r2SCAN+rVV10 predicts that ThBiTe in P4/nmm, no. 129 has a ΔHf of -1.09 eV atom⁻¹. r2SCAN+rVV10 predicts that MoTeSe in P-6m2, no. 187 (gap: HSE06, wavelength: 589, thickness: 500) has a calculated Kane energy EP of the lowest direct interband transition of 0.02 eV. r2SCAN+U predicts that MnMg4O5 in C2/m, no. 12 has a net magnetic moment μ of 0.00 μB/atom. r2SCAN+U gives WCr2MnO8 in Immm, no. 71 a mass per unit volume of 6.44 g/cm^3 and a decomposition energy (negative if stable) of 42 meV atom⁻¹. r2SCAN+rVV10 gives CdLi2Cl4 in P2_1/m, no. 11 a cell volume per atom of 22.0 Å³/atom. r2SCAN+U gives BeFe2O4 in C2 a calculated lowest direct bandgap of 2.13 eV. PBE gives BeTi2O4 in F-43m a mass per unit volume of 4.26 g/cm^3, a decomposition energy (negative if stable) of 64 meV atom⁻¹, an atomization energy per atom of 6.61 eV atom⁻¹ and a DOS(EF) of 0.48 per eV per atom. r2SCAN+rVV10 gives TiCrCs2Cl6 in C2/m, no. 12 a cell volume per atom of 27.1 Å³/atom. PBE predicts that Be4Cu3Y2 in R-3m, no. 166 has a modulus of rigidity of 38 GPa and a Young's modulus E of 100 GPa. r2SCAN+U predicts that OsFeO4 in P312, no. 149 has a bulk elastic modulus of 238 GPa. HSEsol predicts that MgPo in Fm-3m has a calculated energy gap of 0.49 eV. PBEsol gives Co3PtH in Pm-3m a net magnetic moment μ of 0.97 μB/atom. r²SCAN predicts that InNa5S4 in C2, no. 5 has a ΔHf of -1.19 eV atom⁻¹. PBE+D3 gives H2SCl2O4 in Cm a net magnetic moment μ of 0.00 μB/atom. the RPA on formation and cohesion (on PBEsol's orbitals) predicts that MgCa5B2N6 in Cmmm, no. 65 has a compound formation energy from RPA total energies of -1.08 eV atom⁻¹ and an E_coh (RPA) of 4.57 eV atom⁻¹. r²SCAN predicts that NpLi2O3 in Cmmm, no. 65 has a net magnetic moment μ of 0.00 μB/atom. r2SCAN+rVV10 predicts that CrCaSiO4 in F222, no. 22 has a maximum atomic magnetic moment μ_max of 3.02 μ_B, a saturation magnetic polarisation Js of 0.00 T and an energy by which FM order is favored over the best competing order of -169 meV per magnetic atom. PBE gives Pd3B in Pnma, no. 62 a cell volume per atom of 13.0 Å³/atom. As measured, Pd3B (Pnma) has a volume of 12.49 Å³/atom (diffraction). r²SCAN predicts that MgLi2Ge in Fm-3m, no. 225 has a cell volume per atom of 15.6 Å³/atom. PBE predicts that Mn3NiZnO8 in Cm, no. 8 has a calculated lowest direct bandgap of 0.81 eV. r²SCAN predicts that Mg2RhB2 in Immm has a calculated energy gap of 0.00 eV. r²SCAN predicts that Cu3LiSiS4 in P-43m, no. 215 has a mass per unit volume of 4.04 g/cm^3, a decomposition energy (negative if stable) of 99 meV atom⁻¹ and an atomization energy per atom of 3.90 eV atom⁻¹. r2SCAN+rVV10 gives Cs3SbBr6 in R-3, no. 148 a cell volume per atom of 43.0 Å³/atom. r²SCAN predicts that CuPt6Mn in Fm-3m, no. 225 has a cell volume per atom of 14.7 Å³/atom. r²SCAN gives MnCu in P4/mmm a cell volume per atom of 13.3 Å³/atom. PBE gives GaFeIr2 in Fm-3m, no. 225 a net magnetic moment μ of 1.08 μB/atom. r²SCAN gives BaRbI3 in Cmcm, no. 63 a net magnetic moment μ of 0.00 μB/atom. r2SCAN+rVV10 gives HgRaSe2 in Amm2, no. 38 a mass per unit volume of 7.37 g/cm^3, a decomposition energy (negative if stable) of -5 meV atom⁻¹ and an atomization energy per atom of 3.26 eV atom⁻¹. G0W0@r2SCAN gives KCaF3 in Pm-3m a smallest direct energy gap from single-shot GW with r²SCAN orbitals and eigenvalues of 10.97 eV and a ΔEg (direct minus fundamental, G0W0 from r²SCAN) of 0.17 eV. When KCaF3 (Pnma) is measured, the band gap is 10.86 eV. r2SCAN with independent particles and HSE06's gap, at long wavelengths gives zinc(II) sulfate (ZnSO4) in I-4, no. 82 (gap: HSE06, wavelength: 589, thickness: 500) a n(0) (IPA) of 1.53 and an IPA birefringence Δn(0) in the static limit of 0.009. Measurements on ZnSO4 (Pnma) find a refractive index of 1.658 (298 K). r²SCAN gives SrFe2N3 in Cmc21 a ΔHf of -0.42 eV atom⁻¹. r2SCAN+U fit to orders predicts that Ni2AgKF6 in Pmn2_1, no. 31 has a magnon bandwidth from energy mapping of 59 meV, a Curie–Weiss temperature ΘCW from exchange parameters fitted to magnetic orderings of -243 K, a spin-wave velocity (total-energy mapping) of 20.6 km s⁻¹ and a MFA antiferromagnetic transition temperature T_N by energy-mapping analysis of 230 K.